Calculated properties

Formula, Space group, Case, Method, Remark, Result, measured
ordered Ga0.5Al0.5N, #156, (0001)-plane biaxial strain: -1.6%, PET-OMat-S (machine-learned potential), -, energy difference ΔE with respect to the unstrained lattice 7.745 meV per atom; average in-plane stress (tensile positive) -7.214 GPa, -
Mo4GaSe8, F-43m, "+2.4% biaxial strain in the (110) plane, other dimensions held", PBEsol, -, nearest-neighbor distance averaged over all atoms 2.458 Å; shortest Mo–X distance (X in the first shell) 2.455 Å; longest Mo–neighbour distance in the first coordination sphere 2.960 Å, -
GdRu2, #227, (001)-plane biaxial strain: +2.4%, LDA, -, magnetization M 2.25 μB per atom, "unstrained GdRu2 (MgZn2 type, P63/mmc): saturation moment per atom = 2.1 μB (0 K)"
Ge5Sn, #119, -, GFN1-xTB (tight binding), -, V/N 25.5 Å³/atom, -
NaMgAs, P4/nmm, -0.75% uniaxial strain along [001], revPBE, -, V/N 24.2 Å³/atom, unstrained NaMgAs (P4/nmm): volume = 23.26 Å³/atom (diffraction)
Ba2LuAg3O6, #123, -, PW91, doubtful, density of states N(E) averaged over approximately E_F ± 0.4 eV 0.115 states/eV per atom, -
HfGeO4, #113, -, PBEsol, -, lowest ω_opt(Γ) (< 0 if imaginary) 89.58 1/cm, -
Mo4SSe4Te3, P3m1, +2% biaxial strain in the (0001) plane, PBE+D3(BJ), -, energy difference ΔE with respect to the unstrained lattice 9.880 meV per atom; average in-plane stress (tensile positive) 3.625 GPa, -
ordered Hf0.5Zr0.5O2, #115, -, HSE06@PBE, -, calculated E_gap 6.26 eV, -
ordered Ge0.5Si0.5O2, #5, "-3.6% (001) biaxial strain, out-of-plane dimension fixed", PBE, doubtful, harmonic average of the effective mass of holes over crystal directions 3.591 m0, -
CrCdSTe, #156, -, PBE, -, magnetization M 0.86 μB per atom, -
NaLaTa2O6, #123, -, PET-OMAD-S (machine-learned potential), -, V/N 12.7 Å³/atom, -
ordered Hf0.5Zr0.5N, #123, pressurized to 6 GPa, SevenNet-0 (machine-learned potential), -, V/N 11.7 Å³/atom, -
In2GaP2Sb, #44, -, LDA, -, lowest ω_opt(Γ) (< 0 if imaginary) 60.51 1/cm, -
VO2, I4/mmm, +3% uniaxial strain along [001], PBEsol, -, strain averaged over the two transverse directions -1.540 %, -
Cr20Mn3P6, #225, -, PBE, -, unit cell dimension a 11.18 Å, -
GaI3O9, #173, (0001)-plane biaxial strain: +3.6%, PBE, -, V/N 16.0 Å³/atom, "unstrained GaI3O9 (P63): volume = 14.56 Å³/atom (290 K, diffraction)"
LiCo2Sn, #225, lattice parameters set to LiPd2Sn values, LDA, -, magnetization M 0.00 μB per atom, -
CaBr2, #136, lattice parameters set to CaCl2 values, GW (G₀W₀@LDA), -, calculated lowest direct band-gap energy E_dir 6.944 eV, -
CoNi2Cu, C2/m, -2% biaxial strain in the (001) plane, PBE, -, magnetization M 0.68 μB per atom, -
α-SnO, #129, (001)-plane biaxial strain: +1%, r2SCAN+D3(BJ), -, unit cell dimension a 3.839 Å; c-axis lattice parameter 4.735 Å; calculated density 6.411 g/cm^3; nearest-neighbor distance averaged over all atoms 2.231 Å; shortest O–X distance (X in the first shell) 2.231 Å; longest O–neighbour distance in the first coordination sphere 2.231 Å, "unstrained SnO (P4/nmm): a = 3.799, c = 4.841 Å (diffraction); unstrained SnO (tetragonal, P4/nmm): density = 6.446 g/cm³ (273 K)"
ε-FeSi, P213, -, revPBE, -, V/N 11.2 Å³/atom, -
In4GaAlN6, #8, -, GFN1-xTB (tight binding), -, shear modulus (VRH average) 33.22 GPa; E_VRH 87.96 GPa, -
HFeO2, #63, -, PBEsol, not the ground state, ΔH_f -1.14 eV atom⁻¹, "formation enthalpy = -549.6 kJ/mol (powder, 298.15 K, acid-solution calorimetry)"